According to r2SCAN, InSe (indium monoselenide) (space group Pnnm) has an average volume per atom of 27.7 A^3/atom.
At the SG4 level, Pd<sub>2</sub>AlCu (space group P4/mmm) (periodic 1/1 multilayer) shows an average volume per atom of 13.4 A^3/atom.
According to SevenNet-l3i5 (machine-learned potential), CoNiAlSi<sub>2</sub> (space group P2/m) (periodic 1/1 multilayer) has an average volume per atom of 12.6 A^3/atom.
According to r2SCAN, Pd<sub>2</sub>Te (space group P6<sub>3</sub>/mmc) has an average volume per atom of 19.5 A^3/atom.
According to MACE-MPA-0 (machine-learned potential), ScSbIn<sub>2</sub>O<sub>6</sub> (space group R3) (periodic 2/2 multilayer) has an average volume per atom of 13.5 A^3/atom.
According to PET-MAD-S 1.6 (machine-learned potential), Pd<sub>4</sub>TeS (space group P-6m2) (periodic 1/1 multilayer) has an average volume per atom of 17.8 A^3/atom.
According to HSE06, Ga<sub>2</sub>AsP (space group Pca2<sub>1</sub>) (periodic 2/2 multilayer) has an average volume per atom of 21.6 A^3/atom.
According to HSE06, Ta<sub>2</sub>NiRh (space group P2/m) (periodic 2/2 multilayer) has an average volume per atom of 14.9 A^3/atom.
According to LDA, BaAgS<sub>2</sub> (space group Cmcm) has an average volume per atom of 24.8 A^3/atom.
According to r2SCAN, FeIr<sub>4</sub>ZnGa<sub>2</sub> (space group P4/mmm) has an average volume per atom of 13.6 A^3/atom.
At the r2SCAN level, A15 niobium-germanium shows an average volume per atom of 17.0 A^3/atom. When it is measured, the volume is 17.25 Å³/atom (diffraction).
According to PBEsol, MoP (molybdenum phosphide) (space group P6<sub>3</sub>/mmc) has an average volume per atom of 14.2 A^3/atom. As measured, MoP (P-6m2) has a volume of 14.35 Å³/atom (diffraction).